Calculated properties

## GaAlO$_{3}$ (gallium aluminum oxide) (Pmn2$_{1}$, no. 31)
GGA-PBEsol results
cell length a: 3.059 Å
unit-cell parameter b: 4.699 Å
lattice parameter c: 9.871 Å
volumetric mass density: 3.387 g/cc
mean nearest-neighbor separation: 1.742 Å

## C7 Ge1 Si8 (Pm, no. 6), +0.5% (001) biaxial strain
GGA-PBE results
cell length a: 5.602 Å
unit-cell parameter b: 3.169 Å
lattice parameter c: 10.58 Å
volumetric mass density: 3.372 g/cc
mean nearest-neighbor separation: 1.931 Å
minimum distance from Ge to its nearest neighbors: 2.216 Å

## PrCoGa3 (C2/m)
GGA-PBE results
cell length a: 11.22 Å
unit-cell parameter b: 4.251 Å
lattice parameter c: 8.576 Å
β (conventional cell): 113.8 deg

## alpha-PbO2-type GeO$_{2}$
GGA-PBEsol results
cell length a: 4.326 Å
unit-cell parameter b: 5.346 Å
lattice parameter c: 4.792 Å
volumetric mass density: 6.271 g/cc
mean nearest-neighbor separation: 1.875 Å
experimental value: GeO2 (rutile structure, P42/mnm): density 6.279 g/cm³ (298 K)

## Al$_{5}$InN$_{6}$ (aluminum indium nitride) (P31m, no. 157)
GGA-PBE results
cell length a: 5.542 Å
lattice parameter c: 5.148 Å
volumetric mass density: 4.048 g/cc
mean nearest-neighbor separation: 1.920 Å
minimum distance from Al to its nearest neighbors: 1.877 Å
distance from Al to its farthest first-shell neighbor: 1.941 Å

## CaCuO2 (P4/mmm)
GGA-PBE results
cell length a: 3.890 Å
lattice parameter c: 3.205 Å
volumetric mass density: 4.643 g/cc
mean nearest-neighbor separation: 2.089 Å
experimental value: a = 3.853, c = 3.177 Å (powder)

## intermetallic Li$_{2}$PdAu (Fm$\bar{3}$m, no. 225)
LDA results
cell length a: 5.910 Å
volumetric mass density: 10.21 g/cc
mean nearest-neighbor separation: 2.559 Å

## CoPdSi$_{2}$ (cobalt palladium silicide) (P2$_{1}$, no. 4), -3% strain applied along the [010] axis
GGA-PBEsol results
cell length a: 4.642 Å
unit-cell parameter b: 4.474 Å
lattice parameter c: 4.660 Å
volumetric mass density: 7.605 g/cc
mean nearest-neighbor separation: 2.357 Å
minimum distance from Si to its nearest neighbors: 2.329 Å

## WTiO4 (Cmmm), +0.75% biaxial strain in the (001) plane
GGA-PBEsol results
cell length a: 6.677 Å
unit-cell parameter b: 6.909 Å
lattice parameter c: 2.819 Å
volumetric mass density: 7.551 g/cc
mean nearest-neighbor separation: 1.980 Å
minimum distance from Ti to its nearest neighbors: 1.968 Å

## CoNi3Si8 (Pmmm), -2% biaxial strain in the (001) plane
GGA-PBE results
cell length a: 3.752 Å
unit-cell parameter b: 5.293 Å
lattice parameter c: 7.782 Å
volumetric mass density: 4.940 g/cc
mean nearest-neighbor separation: 2.309 Å
minimum distance from Si to its nearest neighbors: 2.302 Å

## Mo1 O9 Te2 (P$\bar{3}$m1, no. 164)
GGA-PBE results
remark: doubtful
cell length a: 5.391 Å
lattice parameter c: 6.598 Å
⟨d⟩ from the Te site to its 6 NNs: 1.909 Å

## LiNbO3-type LiTaO$_{3}$, +2.25% (0001) biaxial strain
GGA-PBEsol results
cell length a: 5.260 Å
lattice parameter c: 13.60 Å
volumetric mass density: 7.213 g/cc
mean nearest-neighbor separation: 1.966 Å
minimum distance from Ta to its nearest neighbors: 1.930 Å
distance from Ta to its farthest first-shell neighbor: 2.061 Å
experimental value: unstrained LiTaO3 (3m, R3c): density 7.45 g/cm³ (single crystal); unstrained LiTaO3 (R3c): a = 5.143 Å (298 K)

## C2 N3 Nb4 Zr1 (R3m, no. 160), -1.6% (0001) biaxial strain
GGA-PBEsol results
cell length a: 3.093 Å
lattice parameter c: 39.16 Å
volumetric mass density: 8.124 g/cc
mean nearest-neighbor separation: 2.189 Å
minimum distance from Nb to its nearest neighbors: 2.164 Å
distance from Nb to its farthest first-shell neighbor: 2.238 Å

## Hf1 Se1 Te1 (P3m1, no. 156)
PBE+D3(BJ) results
cell length a: 3.784 Å
lattice parameter c: 19.14 Å
volumetric mass density: 8.084 g/cc
mean nearest-neighbor separation: 2.757 Å
minimum distance from Hf to its nearest neighbors: 2.658 Å
distance from Hf to its farthest first-shell neighbor: 2.877 Å

## Ge1 In1 O7 Sc1 Si1 (P1, no. 1), -1.2% (001) biaxial strain
GGA-PBEsol results
cell length a: 4.771 Å
unit-cell parameter b: 5.371 Å
lattice parameter c: 5.491 Å
volumetric mass density: 4.664 g/cc
mean nearest-neighbor separation: 1.752 Å
minimum distance from In to its nearest neighbors: 2.089 Å

## Mo4SeTe7 (P3m1), +0.5% biaxial strain in the (0001) plane
rev-vdW-DF2 results
cell length a: 3.522 Å
lattice parameter c: 27.79 Å
volumetric mass density: 7.540 g/cc
mean nearest-neighbor separation: 2.705 Å
minimum distance from Te to its nearest neighbors: 2.728 Å
distance from Te to its farthest first-shell neighbor: 2.738 Å

## ErNi₂Sb₂ (P4/nmm)
GGA-PBE results
cell length a: 4.376 Å
lattice parameter c: 10.09 Å

## intermetallic Fe$_{2}$CoPdNi$_{4}$ (C2/m, no. 12), -0.75% strain applied along the [010] axis
GGA-PBE results
cell length a: 7.169 Å
unit-cell parameter b: 7.139 Å
lattice parameter c: 5.124 Å
volumetric mass density: 9.054 g/cc
mean nearest-neighbor separation: 2.529 Å
minimum distance from Pd to its nearest neighbors: 2.529 Å

## As1 Cs2 Se1 Y1 (P$\bar{6}$m2, no. 187), +0.8% strain applied along the [11$\bar{2}$0] axis
GGA-PBEsol results
cell length a: 4.711 Å
lattice parameter c: 11.00 Å
volumetric mass density: 3.964 g/cc
mean nearest-neighbor separation: 3.111 Å
minimum distance from As to its nearest neighbors: 2.729 Å
distance from As to its farthest first-shell neighbor: 2.731 Å

## HfTiNb$_{2}$Si$_{4}$ (hafnium titanium niobium silicide) (Pm, no. 6), +1.5% (100) biaxial strain
r²SCAN results
cell length a: 5.034 Å
unit-cell parameter b: 3.773 Å
lattice parameter c: 6.690 Å
volumetric mass density: 6.856 g/cc
mean nearest-neighbor separation: 2.519 Å
minimum distance from Nb to its nearest neighbors: 2.587 Å

## ordered GeS$_{0.5}$Se$_{0.5}$ (Pmn2$_{1}$, no. 31)
rev-vdW-DF2 results
cell length a: 3.782 Å
unit-cell parameter b: 10.79 Å
lattice parameter c: 4.374 Å
volumetric mass density: 4.770 g/cc
mean nearest-neighbor separation: 2.513 Å

## ordered CdS$_{0.5}$Se$_{0.5}$ (P$\bar{4}$m2, no. 115)
GGA-PBE results
cell length a: 4.291 Å
lattice parameter c: 12.12 Å
volumetric mass density: 4.998 g/cc
mean nearest-neighbor separation: 2.616 Å
minimum distance from S to its nearest neighbors: 2.582 Å
distance from S to its farthest first-shell neighbor: 2.584 Å

## L12 TaCo$_{3}$, external pressure of 1.5 GPa
GGA-PBEsol results
cell length a: 3.581 Å
volumetric mass density: 12.94 g/cc
mean nearest-neighbor separation: 2.532 Å
minimum distance from Co to its nearest neighbors: 2.532 Å
distance from Co to its farthest first-shell neighbor: 2.532 Å
ΔV/V$_{0}$: -0.542 %
experimental value: TaCo3 (α, Cu3Au type, Pm-3m) at ambient pressure: density 12.25 g/cm³ (X-ray density, metastable phase, X-ray diffraction); TaCo3 (α, fcc, Pm-3m) at ambient pressure: a = 3.647 Å

## Tl$_{5}$CoF$_{8}$ (thallium cobalt fluoride) (R$\bar{3}$m, no. 166)
PBE+U results
cell length a: 7.689 Å
lattice parameter c: 18.51 Å